DFT results

When NaClO3 in P213 is calculated with vdW-DF-cx, the average volume per atom is 14.5 Å^3/atom. As measured, NaClO3 (P213) has a volume of 14.12 Å³/atom (diffraction).
We ran HSE06, corrected for spin-orbit coupling on tetragonal SnF4 in I4/mmm, tetragonal and found that its calculated lowest direct bandgap is 5.99 eV.
When orthorhombic PbTlI3 in Cmcm, orthorhombic is calculated with r2SCAN, corrected for spin-orbit coupling, the calculated lowest direct bandgap is 1.72 eV. Experiment gives it an optical gap of 2.17 eV (at an unstated temperature, by optical absorption, on a single crystal).
When aragonite-type SrCO3 is calculated with HSE06+D3, the bulk elastic modulus is 66 GPa. In the lab, it shows a bulk modulus of 58 GPa (strontianite, isothermal, pressure derivative assumed 4, DAC compression).
When NiTa2O6 in P42/mnm (on the r2SCAN+U structure) is calculated with HSE06, the calculated energy gap is 4.39 eV.
We ran B3LYP on monoclinic W3Eu2O12 in C2/c, monoclinic and found that its formation energy is -2.68 eV atom⁻¹.
We ran RPBE on perovskite KCoF3 in Pm-3m (remark: the highest polar mode's) and found that its TO phonon frequency at Γ is 199 cm^-1.
When tetragonal Na3SbS4 in P-421c, tetragonal is calculated with BEEF-vdW, the formation energy is -0.82 eV atom⁻¹.